Computed values

With DFT (LDA), we obtain for a neutral Sc monovacancy (6-fold site) in hexagonal Sr₂Sc₂CAs₂ (P6̄m2) (28-atom cell, from the pure elements) (remark: doubtful: it includes the strain energy of another functional's geometry) a formation energy of 4.4 eV.
With PBEsol+U, we obtain for calcite-type FeBO₃ a calculated largest energy gap near the Fermi level of 2.122 eV and a calculated energy gap between occupied and unoccupied states of 2.122 eV.
Calculations on Bi at the Hf position in trigonal ordered Hf₀.₅Ti₀.₅Te₂ (P3̄m1) (1 in 4) with DFT (PBE) yield a DOS near E_F (about ±0.4 eV) of 0.451 states/eV per atom.
Measurements on the (001) surface of MgO (Fm-3m) find a surface energy of 1.2 J/m² ((001) face, extrapolated to 0 K, cleavage or contact angle). Calculations on the B1 MgO (001) surface (12.6 Å film) with PBE+D3(BJ) yield a surface energy σ of 1.4 J/m^2.
As measured, In0.75Ga0.25P (P63mc) has a band gap of 1.6 eV (nanostructure, 10 K, photoluminescence assigned to band-to-band emission). Calculations on the (010) surface of In3GaP4 (Cm) (8.2 Å film) with DFT (r2SCAN) yield a calculated VBM–CBM gap of 1.6 eV.
With DFT (PBEsol), we obtain for a neutral Mg vacancy in Mg2NCl (R-3m) (28-atom cell) an average outward movement of the atoms coordinating the defect site of 0.161 Å and a maximum atomic displacement in the host lattice of 0.163 Å.
Calculations on tetragonal WGeSi (I4mm) with optB88-vdW yield a DOS near E_F (about ±0.4 eV) of 0.198 states/eV per atom.
With RPBE, we obtain for a thin film exposing the (110) face of InAs (about 13 Å thick) an ionization potential (IP) of 4.8 eV.
With DFT (r2SCAN), we obtain for Th5Bi3 (P63/mcm) a DOS near E_F (about ±0.4 eV) of 1.109 states/eV per atom.
Calculations on the trigonal WSiC₂ (112̄0) surface (P3m1) (9.3 Å film) with DFT (PBE) yield an average nearest-neighbor distance ⟨d_NN⟩ of 1.907 Å, a film thickness t from the outermost nuclear positions of 8.006 Å and a minimum nearest-neighbour distance of 1.818 Å.
When the (111) surface of Au (Fm-3m) is measured, the work function is 5.31 eV (fcc, (111) face). Calculations on the fcc Au (111) surface (11.8 Å film) with MS2 yield an electron work function of 5.3 eV.
Calculations on the (10-10) surface of KAlMo2O8 (P-3m1) (4.9 Å film) with MACE-MPA-0 (machine-learned potential) yield a surface energy σ of 1.7 J/m^2.
Calculations on the (110) surface of AlSb (F-43m) (6.6 Å film) with SCAN (remark: doubtful: it includes the strain energy of another functional's geometry) yield a surface energy σ of 0.7 J/m^2.
With DFT (LDA), we obtain for a neutral As vacancy (site 3 of 5) in Ga4AlAs5 (Cm) (30-atom cell, from the pure elements) a formation energy of 3.6 eV.
With WC, we obtain for the NaCl-type LuBi (001) surface (12.3 Å film) a DOS near E_F (about ±0.2 eV) of 0.157 states/eV per atom.
Calculations on tetragonal Ru₂CoCuAl₈ (P4/mmm) with DFT (PBE) yield an a-axis length of 6.002 Å and a unit-cell parameter c of 5.481 Å.
With DFT (PBE), we obtain for cubic CuAu₇ (Fm3̄m) an a-axis length of 8.214 Å.
Calculations on the (110) surface of W5Re2 (C2/m) (12.9 Å film) with DFT (PBE) (remark: doubtful: it includes the strain energy of another functional's geometry) yield a surface energy σ of 3.3 J/m^2.
Calculations on a neutral Si vacancy (site 1 of 4) in SnGeSi4N8 (Pm) (28-atom cell) with DFT (PBEsol) yield a calculated largest energy gap near the Fermi level of 1.742 eV and a calculated energy gap between occupied and unoccupied states of 0.000 eV.
Calculations on monoclinic Ga₂AlSbAs₂ (Cm) with HSE06@PBE yield a calculated VBM–CBM gap of 0.9 eV.
With vdW-DF-cx, we obtain for a 2D slab of HfS₂ an ionization potential (IP) of 6.5 eV.
Calculations on the monoclinic Hg₄S₂SeTe (010) surface (Cm) (10.8 Å film) with DFT (PBEsol) yield an average nearest-neighbor distance ⟨d_NN⟩ of 2.556 Å, a film thickness t from the outermost nuclear positions of 9.533 Å and a minimum nearest-neighbour distance of 2.447 Å.
Calculations on monoclinic Ta₂MoReS₈ (Cm) with PBE+D3(BJ) yield an avg. interlayer spacing of 5.946 Å.
Calculations on the tetragonal NaLuO₂ (001) surface (I4₁/amd) (5.0 Å film) with PBE0@PBE yield an electron affinity (EA) of 1.2 eV.
With vdW-DF2, we obtain for a thin film exposing the (0001) face of Ga (about 12 Å thick, with Al for the outermost Ga) (remark: doubtful) a DOS near E_F (about ±0.2 eV) of 0.429 states/eV per atom.
In the lab, SiO2 (P3221) shows a volume of 12.54 Å³/atom (diffraction). With MACE-MPA-0 (machine-learned potential), we obtain for orthorhombic SiO₂ (Pna2₁) an atomic volume of 16 Å³ per atom.
Calculations on a sheet of Zr3TiSe8 (Pmm2) (1 layer) with PBE+D3(BJ) yield an average nearest-neighbor distance ⟨d_NN⟩ of 2.558 Å, an out-of-plane distance between the outermost atoms of 6.101 Å, an a-axis length of 3.700 Å and a cell length b of 10.51 Å.
Calculations on a 2D slab of monoclinic ordered Hf₀.₄Zr₀.₆S₂ (C2/m) (2 layers) with r2SCAN+D3(BJ) yield an electron affinity (EA) of 5.3 eV.
Measurements on CuInSe2 (I-42d) find a band gap of 1.01 eV. Calculations on chalcopyrite CuInSe2 (I-42d) with HSEsol yield a calculated smallest direct gap of 0.544 eV.
Calculations on the orthorhombic CrMnAs₂ (010) surface (Pmc2₁) (12.2 Å film) with DFT (PBEsol) yield a DOS near E_F (about ±0.2 eV) of 0.701 states/eV per atom and a spin polarization ratio near the Fermi energy of -0.52 %.
With DFT (PBEsol), we obtain for Pb2P2S7 (C2) an a-axis length of 11.77 Å, a cell length b of 6.127 Å, a unit-cell parameter c of 7.600 Å, a theoretical density of 4.433 g cm⁻³, an average nearest-neighbor distance ⟨d_NN⟩ of 2.186 Å and a cell angle beta (conventional cell) of 106.7 °.
Calculations on N at the Se position in trigonal HfSe₂ (P3̄m1) (under -0.5% of biaxial strain in the (0001) plane, 25% N) with PBE+D3(BJ) (remark: doubtful) yield a total spin moment m_s of the cell of 0.387 Bohr magnetons and a maximum local spin moment of 0.141 Bohr magnetons.